DFT results

1. Li3CuV2O6 (C2/m): PBE+U maximum atom-resolved spin moment 1.070 μ_B
2. rhombohedral Fe8Ti6Gd2Ge3 (R-3m, rhombohedral): PBE+U maximum atom-resolved spin moment 7.010 μ_B
3. cubic Pt4Cu3CaO12 (Im-3, cubic), at the lattice parameters of CaCu3Mn4O12: PBE maximum atom-resolved spin moment 0.511 μ_B
4. orthorhombic FePdRbF5 (Imma, orthorhombic): PBE+U maximum atom-resolved spin moment 3.790 μ_B
5. NiPS4 (C2/m): HSE06 maximum atom-resolved spin moment 1.192 μ_B
6. orthorhombic VSnNaO4 (Pmc2_1, orthorhombic): r2SCAN maximum atom-resolved spin moment 1.820 μ_B
7. monoclinic MnGeS2 (C2/m, monoclinic): WC maximum atom-resolved spin moment 4.135 μ_B
8. VMoSe3S (P3m1), on the lattice of WMoSe3S: r2SCAN+rVV10 maximum atom-resolved spin moment 0.983 μ_B
9. YFeO3 (P63/mmc), +4.5% biaxial strain in the (0001) plane: r2SCAN (remark: not the ground state) maximum atom-resolved spin moment 4.088 μ_B, total energy per atom referenced to zero strain 27.06 meV per atom, average in-plane stress (tensile positive) 7.059 GPa
10. rhombohedral BiLa2FeO6 (R-3, rhombohedral), -0.8% [1-100] uniaxial strain: r2SCAN maximum atom-resolved spin moment 4.089 μ_B, total energy per atom referenced to zero strain 0.470 meV per atom, tension-positive uniaxial stress -1.169 GPa
11. trigonal Zn2EuSb2 (P-3m1, trigonal), 6 GPa: LDA+U maximum atom-resolved spin moment 6.747 μ_B
12. rhombohedral nickel oxide (R-3m, rhombohedral), +1.2% (11-20) biaxial strain: PBEsol maximum atom-resolved spin moment 1.269 μ_B, total energy per atom referenced to zero strain 2.172 meV per atom, average in-plane stress (tensile positive) 3.505 GPa; vs expt.: unstrained NiO (R-3m): ordered moment = 1.94 μB (for Ni, 2 K, neutron powder diffraction)
13. rhombohedral Pt2Fe7La3 (R-3m, rhombohedral): PBE maximum atom-resolved spin moment 2.380 μ_B
14. orthorhombic cadmium manganite (Fddd, orthorhombic): WC+U maximum atom-resolved spin moment 3.613 μ_B
15. rhombohedral VTl2CsF6 (R-3, rhombohedral): r2SCAN maximum atom-resolved spin moment 1.850 μ_B
16. FeNiP (Pm), +1% biaxial strain in the (010) plane: PBEsol maximum atom-resolved spin moment 2.118 μ_B
17. monoclinic NiMnCl2I2 (Cm, monoclinic), +0.8% [001] uniaxial strain: rev-vdW-DF2 maximum atom-resolved spin moment 4.352 μ_B, total energy per atom referenced to zero strain 0.170 meV per atom, tension-positive uniaxial stress 0.344 GPa
18. orthorhombic CoCuNaO2 (Pnma, orthorhombic): PBE+U maximum atom-resolved spin moment 2.240 μ_B
19. CrVO4-type PVO4 (Cmcm, orthorhombic), FM state: rSCAN maximum atom-resolved spin moment 1.549 μ_B; vs expt.: PVO4 (Cmcm): ordered moment = 0.8 μB (for V, 2 K, neutron powder diffraction)
20. H4CuO2Cl2 (C2/m): rSCAN (remark: not the ground state) maximum atom-resolved spin moment 0.678 μ_B
21. MgMnSSe, 2D form: PBEsol (remark: not the ground state) maximum atom-resolved spin moment 4.086 μ_B
22. tetragonal MnNaAs (P4/nmm, tetragonal), [110]–[001] shear strain: +6.75%: PBEsol maximum atom-resolved spin moment 3.511 μ_B; vs expt.: unstrained MnNaAs (PbFCl type, P4/nmm): ordered moment = 4.01 μB (for Mn, extrapolated to 0 K)
23. rhombohedral NiCdO2 (R-3m, rhombohedral), -1.2% (0001) biaxial strain: PBE+U maximum atom-resolved spin moment 1.722 μ_B, total energy per atom referenced to zero strain 2.426 meV per atom, average in-plane stress (tensile positive) -3.035 GPa
24. tetragonal NbEu2C2 (P4_2/mnm, tetragonal): PBE+U maximum atom-resolved spin moment 6.780 μ_B